DFT results

We ran r²SCAN on GeTiO3 in Pm-3m (remark: doubtful) and found that its hole effective mass (harmonic mean over directions) is 1.420 m_0.

When Mo2Co in #225 (pressure: 8 GPa) is calculated with r²SCAN, the DOS near EF (about ±0.2 eV) is 1.159 states/eV per atom.

When VSiC2 in #186 is calculated with r²SCAN, the DOS at the Fermi level is 0.500 states/eV per atom.

When a nanosheet of SrBrI is calculated with HSE06@PBE, the computed lowest direct band-gap energy E_dir is 5.493 eV.

When Pb2TiMoO6 in #123 is calculated with CHGNet 0.3.0 (machine-learned potential) (remark: without LO-TO splitting), the maximum zone-center phonon frequency (no LO-TO splitting) is 590 1/cm.

Measurements on CrSb (NiAs type, P63/mmc) find an ordered moment of 2.8 μB (for Cr, neutron diffraction). When NiAs-type CrSb in P63/mmc (spins alternating (10-10) planes) is calculated with SCAN, the DOS near EF (about ±0.4 eV) is 0.436 states/eV per atom and the largest atomic spin magnetic moment is 3.272 μB.

When LaYO3 in #156 is calculated with PBEsol, the mean atomic volume is 14.6 Å3/atom.

We ran PET-MAD-S 1.6 (machine-learned potential) on PbWO5 in Pc and found that its softest optical mode frequency at q = 0 (negative if unstable) is 43.04 1/cm.

When InAlPSb in #25 ((010) in-plane biaxial strain of +0.75%) is calculated with r²SCAN, the computed lowest direct band-gap energy E_dir is 0.645 eV.

When SnPbSi6 in #160 (under biaxial strain of -1.5% in the (0001) plane, other dimensions fixed) is calculated with PET-MAD-S 1.6 (machine-learned potential), the energy relative to the unstrained structure is 6.041 meV atom⁻¹ and the mean in-plane stress (negative in compression) is -2.758 GPa.

We ran PBEsol on HfVSi in #216 (remark: doubtful: it includes the strain energy of another functional's geometry) and found that its E_f is 0.39 eV per atom.

We ran r²SCAN on Cd3ZnSe2Te2 in #156 and found that its C13 is 32.49 GPa, its C33 is 85.56 GPa, its C44 is 12.67 GPa, its isotropic Poisson ratio (VRH) is 0.354, its longitudinal wave speed cL in a polycrystal is 3.434 km s⁻¹ and its vt (polycrystal) is 1.634 km s⁻¹.

In the lab, unstrained BeO (P63mc) shows a band gap of 10.6 eV. We ran PBEsol on wurtzite BeO in #186 (+1.6% uniaxial deformation along [0001]) and found that its computed band gap is 7.32 eV.

Experiment gives AlP (F-43m) a smallest direct gap of 3.62 eV. We ran GW (G₀W₀@PBE) on zincblende AlP in #216 and found that its computed lowest direct band-gap energy E_dir is 3.932 eV.

We ran PBEsol on InGaTe2 in #123 and found that its E_f is -0.26 eV per atom.

We ran PBE on SbTaCl8 in P2 and found that its electron effective mass m* is 2.20 m_0.

We ran r²SCAN on AlBNSb in #8 (-2.25% uniaxial deformation along [010]) and found that its DOS near EF (about ±0.2 eV) is 0.278 states/eV per atom, its energy relative to the unstrained structure is 4.529 meV atom⁻¹ and its axial stress under uniaxial loading (tensile positive) is -2.796 GPa.

When SnSiC2 in #156 (P3m1 ordered phase, 12% dissimilar pairs) is calculated with r²SCAN (remark: doubtful: it includes the strain energy of another functional's geometry), the E_f is 0.36 eV per atom.

When RuPdZnPb in #99 ((001) in-plane biaxial strain of +1.6%) is calculated with PBEsol, the lattice strain perpendicular to the (001) planes is -1.621 %.

When AgCo2Ni in Pmm2 (on the lattice of RhCo2Ni) is calculated with vdW-DF-C09, the DOS near EF (about ±0.2 eV) is 1.123 states/eV per atom, the Fermi velocity averaged over the Fermi surface is 2.394 10⁵ m/s, the spin polarisation in the vicinity of the Fermi level is -70.79 % and the largest atomic spin magnetic moment is 1.599 μB.

We ran PBEsol on CdZnO2 in P3m1 (-2% uniaxial strain along [0001]) and found that its mean ε_trans is 0.857 %.

In experiments on CaCN2 (R-3m), the highest zone-centre phonon is 2031 cm⁻¹ (powder, IR absorption). We ran PBEsol on CaCN2 in R-3m (remark: without LO-TO splitting) and found that its maximum zone-center phonon frequency (no LO-TO splitting) is 2074 1/cm.

In the lab, unstrained AgAl (R-3m) shows a volume of 17.18 Å³/atom (diffraction). We ran PBE on AgAl in #59 ((010) in-plane biaxial strain of +2.4%) and found that its mean atomic volume is 17.1 Å3/atom.

We ran revTPSS on In2Ga3AlN6 in #8 and found that its electron effective mass m* is 0.11 m_0.

We ran LDA on InAlPAs in #25 (shear strain of +1.8% between the [100] and [010] directions) and found that its computed lowest direct band-gap energy E_dir is 0.791 eV.

We ran HSE06@PBE on PbSnMoO6 in #149 and found that its computed band gap is 2.02 eV.

We ran PBEsol on Cu6InAuS4 in R-3 (-1.5% biaxial strain in the (10-10) plane) (remark: doubtful: the cells may differ in a second way, such as a distortion that only some of them made, so their differences needn't come from the stated change) and found that its mass per unit volume is 7.191 g cm⁻³, its mean NN distance is 2.404 Å, its shortest bond length from Cu to its first coordination sphere is 2.343 Å, its maximum first-shell Cu–neighbour separation r_max is 2.623 Å and its lattice strain perpendicular to the (10-10) planes is 1.770 %.

We ran PBEsol on VTaC2 in #141 (-1% uniaxial deformation along [100]) and found that its computed band gap is 0.00 eV.

When TaMoS3Se in #164 (+1.2% uniaxial deformation along [11-20]) is calculated with PBE+D3(BJ), the a-axis lattice constant is 3.259 Å, the c is 24.31 Å, the mass per unit volume is 6.663 g cm⁻³, the mean NN distance is 2.451 Å, the shortest bond length from S to its first coordination sphere is 2.420 Å and the maximum first-shell S–neighbour separation r_max is 2.445 Å.

When Sc2Mn2N3Cl3 in P-6m2 is calculated with RPBE (remark: doubtful: it includes the strain energy of another functional's geometry), the E_f is -0.90 eV per atom.

When unstrained Cu2O (Pn-3m) is measured, the band gap is 2.0 eV (bulk). When cuprite (Cu2O) (uniaxially strained by +4.5% along [110], zero transverse strain) is calculated with GW (G₀W₀@PBE), the computed band gap is 1.17 eV.

When Al2Te3 in R3 is calculated with PBEsol, the hole effective mass (harmonic mean over directions) is 0.420 m_0.